Computed values

| compound | space group | case | method | remark | result | measured |
|---|---|---|---|---|---|---|
| Mg2Cd2HgTe5 | Imm2 | (100) surface, 6.9 Å film | WC | - | ionization potential 5.39 eV | - |
| BiBr | P-1 | Ge substituting for Bi (site 3 of 4), 1 in 16 | HISS | - | theoretical widest gap near the Fermi level 0.536 eV; theoretical gap between filled and empty levels 0.536 eV; net spin moment of the cell 1 μB; largest spin moment on one atom 0.328 μB | undoped BiBr (C2/m): band gap = 0.26 eV (4.2 K, scanning tunnelling spectroscopy away from step edges) |
| Cu3SbS4 | P-43m | - | DFT-PBEsol | - | formation energy -0.26 eV per atom | Cu3SbS4 (I-42m): formation enthalpy = -248 kJ/mol (powder, 298 K, EMF) |
| CaY2Ru | - | (110) film, about 10 Å thick (on the ordered crystal's own axes) | DFT (LDA) | - | density of states within about 0.2 eV of the Fermi level 0.985 states/eV per atom | - |
| wolframite-type ScNbO4 | P2/c | Pb substituting for Nb, 1 in 4 | r2SCAN+rVV10 | - | net spin moment of the cell 1 μB; largest spin moment on one atom 0.151 μB | - |
| Mo3N2 | R-3c | - | DFT-HSE06 | - | density of states within about 0.2 eV of the Fermi level 0.449 states/eV per atom | - |
| Li3MgRh4Zn4 | Cm | - | PET-MAD-S 1.6 (machine-learned potential) | - | formation energy -0.34 eV per atom | - |
| AlAu2Sc (110) surface | Fm-3m, cubic | slab thickness = 11.5 Å | MS-B86bl | - | density of states within about 0.2 eV of the Fermi level 0.472 states/eV per atom | - |
| Zr4RuRh | P4/mmm | - | DFT-r2SCAN | - | lattice constant a 3.296 Å; lattice constant c 10.57 Å; density 8.228 g/cm³; mean distance to the nearest neighbour 2.839 Å; shortest distance between two atoms 2.833 Å | - |
| Ni6Co8AlRu | I4/mmm | - | PET-OMat-S (machine-learned potential) | - | elastic Debye temperature 475.2 K | - |
| Fe9Se2S6 | I4/mmm, tetragonal | - | DFT-PBEsol | - | density of states within about 0.4 eV of the Fermi level 1.007 states/eV per atom; spin polarisation near the Fermi level -51.78 %; largest spin moment on one atom 1.094 μB | - |
| VTa4NbC6 | P3m1 | neutral Ta vacancy (site 1 of 4), 48-atom cell, from the pure elements | DFT-PBEsol | - | formation energy 5.17 eV | - |
| triclinic bismuth orthotantalate | - | Sr dopant on a Ta site (Sr_Ta) (site 1 of 2), on 1 of 4 sublattice sites | DFT-HSE06 | - | theoretical widest gap near the Fermi level 1.724 eV; theoretical gap between filled and empty levels 1.059 eV; net spin moment of the cell 1 μB; largest spin moment on one atom 0.235 μB | undoped BiTaO4 (P-1): band gap = 3.06 eV (powder, UV-vis diffuse reflectance) |
| Ti2Sn2S5Se3 | Cm | - | DFT (LDA) | - | theoretical gap between filled and empty levels 0.043 eV | - |
| PdCo2Ni | P3m1, trigonal | - | DFT-PBEsol | - | net magnetic moment 1.09 μB per atom | - |
| BiSbAs2 | R3m, rhombohedral | Mg dopant on a Sb site (Mg_Sb), on 1 of 7 sublattice sites | DFT (LDA) | - | density of states within about 0.4 eV of the Fermi level 0.197 states/eV per atom | - |
| B2 CoSc (110) surface | - | slab thickness = 8.7 Å | r2SCAN+rVV10 | - | largest spin moment on one atom 1.393 μB | - |
| PtNi3Al6 | P3m1 | (11-20) surface, 8.1 Å film | HISS | doubtful: it includes the strain energy of another functional's geometry | surface energy 1.85 J/m² | - |
| ZnIr4Nb5 | P4/mmm, tetragonal | neutral Ir-site vacancy (V_Ir) (site 2 of 2), 40 atoms/cell | DFT-PBEsol | - | density of states within about 0.4 eV of the Fermi level 0.815 states/eV per atom | - |
| Zn2AgLa | Fm-3m, cubic | neutral Zn-site vacancy (V_Zn), 32 atoms/cell | DFT-r2SCAN | - | mean outward shift of the defect site's first shell of neighbours -0.033 Å; largest shift of a host atom 0.156 Å | - |
| SnMgSi2O6 | R3, rhombohedral | 2D slab, layer number N = 1 | r2SCAN+rVV10 | doubtful | hole mass (harmonic mean over directions) 7.229 m_e | - |
| RuCaAsF (100) surface | P4/nmm, tetragonal | slab thickness = 6.0 Å | DFT-PBEsol | - | surface energy 1.39 J/m² | - |
| Cd2BeSeTe2 (100) surface | I-4m2, tetragonal | slab thickness = 6.4 Å | PET-OMat-S (machine-learned potential) | - | surface energy 0.27 J/m² | - |
| wulfenite (lead molybdenum oxide) | - | - | DFT-PBEsol | - | shear modulus (Hill average) 26.30 GPa; Young's modulus (Hill average) 70.62 GPa; elastic constant C11 113.1 GPa; elastic constant C12 69.94 GPa; elastic constant C13 54.44 GPa; elastic constant C33 96.37 GPa | shear modulus = 24 GPa, Young's modulus = 66 GPa, C11 = 109.2 GPa (single crystal), C12 = 68.3 GPa (experiment of Coquin 1971), C13 = 52.8 GPa (experiment of Coquin 1971), C33 = 95.2 GPa (experiment of Gabrielyan 1975) |
| AlMo6Ti2 | C2/m, monoclinic | - | MACE-MPA-0 (machine-learned potential) | without LO-TO splitting | highest zone-center phonon frequency 305 cm⁻¹ | - |
| Al8N7P | Cm, monoclinic | neutral Al-site vacancy (V_Al) (site 2 of 8), 32 atoms/cell | DD-r2SCANH | - | theoretical gap between filled and empty levels 0.000 eV | - |
| LiMgH3 | R-3 | (11-20) surface, 5.0 Å film | PET-OMat-S+D3(BJ) (machine-learned potential) | - | surface energy 0.76 J/m² | - |
| Au6Ca3Si5Ge | Fmm2, orthorhombic | - | DFT-PBEsol | - | formation energy -0.53 eV per atom | - |
| NiTiO3 | R3c, rhombohedral | - | DFT-r2SCAN | not the ground state | net magnetic moment 0.40 μB per atom | NiTiO3 (R-3): saturation moment per atom = 0.446 μB (in a saturating field, 1.5 K, pulsed-field magnetisation) |
| W3VO8 | Immm, orthorhombic | - | WC | - | net magnetic moment 0.08 μB per atom | - |
| 2H-SnS2 | P-3m1 | Pt substituting for Sn, 1 in 9 | TPSSh | - | theoretical widest gap near the Fermi level 2.256 eV; theoretical gap between filled and empty levels 2.256 eV | SnS2 (P-3m1): band gap = 2.2 eV (n-type) |
| MnCuGa | P-62m | - | PET-OMat-S (machine-learned potential) | - | shear modulus (Hill average) 56.98 GPa; Young's modulus (Hill average) 143.5 GPa; elastic constant C11 194.6 GPa; elastic constant C12 64.49 GPa; elastic constant C13 64.02 GPa; elastic constant C33 135.0 GPa | - |